With PBEsol, we obtain for Mg2TiS4 (P-3m1) a volume of 21 Å3/atom.
As measured, unstrained Si (Ia-3) has a volume of 18.26 Å³/atom (diffraction). With modified Tersoff (force field), we obtain for Si (Ia-3) (+2.4% uniaxial strain along [001]) a volume of 18 Å3/atom.
With PBEsol, we obtain for Nb2Mo3Ru3 (No. 65) a volume of 15 Å3/atom.
With r2SCAN, we obtain for MgCdSe2 (No. 122) a volume of 27 Å3/atom.
As measured, C28H20F4N6 (P21/m) has a volume of 10.27 Å³/atom (150 K, diffraction). With r2SCAN+D3(BJ), we obtain for C28H20F4N6 (No. 11) (remark: doubtful: the cell isn't fully relaxed) a volume of 10 Å3/atom.
With PBEsol, we obtain for In2Ga2BAs5 (R3m) (-4.5% biaxial strain in the (0001) plane) a volume of 22 Å3/atom.
With SCAN, we obtain for Zr3As4 (No. 220) a volume of 19 Å3/atom.
With SevenNet-0 (machine-learned potential), we obtain for Ca4Sb2S (No. 122) ((001) biaxial strain, ε = +0.5%) a volume of 29 Å3/atom.
With PBEsol, we obtain for Ti3WCo2Ge3 (Amm2) a volume of 14 Å3/atom.
Calculations on Pt2Fe5Pd3 (No. 10) with r2SCAN yield a volume of 14 Å3/atom.
With r2SCAN, we obtain for Zn3STe2 (No. 156) (+0.5% uniaxial strain parallel to [1-100]) a volume of 26 Å3/atom.
Calculations on CrIr2Ge (No. 225) with TM yield a volume of 14 Å3/atom.
With SG4, we obtain for Ti4VIn3 (No. 139) (+1% uniaxial strain parallel to [100]) a volume of 18 Å3/atom.
With PBEsol, we obtain for Sc3Hf2ZrRu3Ir3 (No. 44) ((010) biaxial strain, ε = -0.75%) a volume of 16 Å3/atom.
Calculations on Mg2Cd3S5 (No. 119) with PET-OMAD-S (machine-learned potential) yield a volume of 24 Å3/atom.
Calculations on MgBe2Zn3Te6 (No. 156) with PBEsol yield a volume of 27 Å3/atom.